Computed values

At the TASK level, AuK5O2Te (P4/mmm, no. 123) (remark: doubtful) shows a mh* (harmonic average over directions) of 2.797 m₀.
At the DFT-r2SCAN level, Ba4SeS2Te (Pmmm, no. 47) ([001] axis strained by +1.5%, remaining dimensions unchanged) shows a ΔE vs. the undeformed cell of 1.699 meV/atom and a σ_uniaxial (tensile > 0) of 0.971 GPa.
According to PET-MAD-S 1.6 (machine-learned potential), ordered Ta0.75Nb0.25W (Cmmm, no. 65) (remark: without LO-TO splitting) has an ω_max(Γ) of 198 cm-1.
According to DFT-r2SCAN, GaLaAgCa (F-43m, no. 216) has a volume per atom of 26 Å^3/atom.
At the PBEsol+U level, IrNdSi3 (I4mm, no. 107) (keeping the NdCoSi3 lattice) shows a net magnetization of 0.6 μB per atom.
At the DFT (LDA) level, ZrSc2Mg (P4/mmm, no. 123) shows a formation energy per atom of -0.1 eV per atom.
At the DFT-r2SCAN level, AlLiK2H6 (Fm-3m, no. 225) shows a volume per atom of 12 Å^3/atom.
At the r2SCAN+SOC level, ZnPdCuSn (I-4m2) shows a volume per atom of 15 Å^3/atom.
According to r2SCAN+SOC, Zr4Hf2B3C (C2, no. 5) has a volume per atom of 17 Å^3/atom.
At the BEEF-vdW level, NiCo3AgNb (R3m, no. 160) shows a calculated band-gap energy of 0.0 eV.
According to PET-OMAD-S (machine-learned potential), In2S2Te (I4_1md, no. 109) has a bulk elastic modulus of 18 GPa.
At the DFT-PBEsol level, Ag2BaSiS4 (I222, no. 23) shows a formation energy per atom of -0.9 eV per atom.
According to vdW-DF3-opt1, ZrTe2Cl2 (C2/m, no. 12) has a DOS within ~0.4 eV of EF of 0.204 states/eV per atom.
At the DFT (LDA) level, wurtzite GaP (P6_3mc, no. 186) shows a relative energy vs. the sphalerite-type polymorph of 9.21 meV/atom.
According to DFT-PBEsol, ordered Ga0.5Al0.5N (P4/nmm, no. 129) (at a pressure of 10 GPa) has a volume per atom of 9 Å^3/atom.
According to optB88-vdW, SnAsS3 (R-3) has a bulk elastic modulus of 26 GPa.
At the DFT-r2SCAN level, CuPt3Y2 (R-3m, no. 166) (keeping the Y2Ru3Cu lattice) shows a DOS within ~0.2 eV of EF of 0.551 states/eV per atom, a direction-averaged Drude plasma frequency of 4.078 eV, an intraband plasma frequency ωp (E ∥ ab) of 3.542 eV, a ħω_p,c of 4.981 eV, a directionally averaged resistivity–mean free path product of 13.15 10⁻¹⁶ Ω m² and a product of resistivity and electron mean free path in the ab plane of 17.14 10⁻¹⁶ Ω m².
At the DFT-PBEsol level, Ag2BaP2 (I4/mmm, no. 139) shows a formation energy per atom of -0.5 eV per atom.
According to PET-OMat-S (machine-learned potential), In3AlZn2Zr2 (Fmmm, no. 69) has a G_VRH of 50.83 GPa, an E_VRH of 127.7 GPa, an ω_max(Γ) of the simulation cell of 266.0 cm-1, an alloy formation enthalpy from the P4/mmm parent compounds ZrZnAl2 and ZrZnIn2 of 24.96 meV/atom, a νH of 0.256 and a longitudinal wave speed cL in a polycrystal of 4.633 km/s.
According to DFT-PBEsol, ordered ScTe0.5S0.5 (R3m, no. 160) ((11-20) in-plane biaxial strain of -1%) (remark: doubtful: the average over energy may be far from the value at the Fermi level itself, and can even change the other way) has a DOS within ~0.2 eV of EF of 0.200 states/eV per atom.
At the vdW-DF3-opt2 level, AuCs2Br (Fm-3m, no. 225) shows an effective mass of electrons of 0.38 m₀.
At the DFT-PBEsol level, Ag2GeS3 (Cc, no. 9) ((010) in-plane biaxial strain of -0.5%) shows a ΔE vs. the undeformed cell of 0.289 meV/atom and a ⟨σ∥⟩ (tension positive) of -0.430 GPa.
According to DFT-r2SCAN, Pb2MgS2Se (I4/mmm, no. 139) has an effective mass of electrons of 0.28 m₀.
At the DFT-PBEsol level, Y2C (P63/mmc) shows a volume per atom of 23 Å^3/atom. In the lab, Y2C (R-3m) shows a volume of 22.71 Å³/atom (diffraction).
According to r2SCAN+SOC, CoHf4P (I422, no. 97) has a volume per atom of 18 Å^3/atom.
According to DFT-r2SCAN, Sn8Rh3Co (P422, no. 89) has a lowest q = 0 optical phonon frequency ν_opt (minus sign if imaginary) of 45.89 cm-1.
At the DFT-r2SCAN level, Sr4SiGeO8 (F222) shows a calculated direct band gap of 4.435 eV.
According to PET-OMAD-S+D3(BJ) (machine-learned potential), KCsS (P4/nmm, no. 129) has a C44 of 7.83 GPa, a νH of 0.316, a longitudinal wave speed cL in a polycrystal of 3.040 km/s, a S-wave velocity of the polycrystalline material of 1.577 km/s and a θD^el of 165.1 K.
At the DFT-PBEsol level, AlIn2Sc2N5 (R3m, no. 160) (at a pressure of 2 GPa) shows a lowest q = 0 optical phonon frequency ν_opt (minus sign if imaginary) of 85.70 cm-1, a mean electronic dielectric constant ε∞ of 8.521, a mean long-wavelength refractive index of 2.919 and a birefringence Δn (ne − no) of -0.031.
According to DFT-HSE06, PbSn2Si (P3m1, no. 156) (at a pressure of 3 GPa) (remark: without LO-TO splitting) has an ω_max(Γ) of 444 cm-1.
At the DFT-PBEsol level, In2SnBi2 (C2/m) (+1% biaxial strain in the (100) plane, other dimensions held) shows a lowest q = 0 optical phonon frequency ν_opt (minus sign if imaginary) of 20.20 cm-1.
At the LAK level, MgAg5Ca (I-4m2, no. 119) shows a volume per atom of 22 Å^3/atom.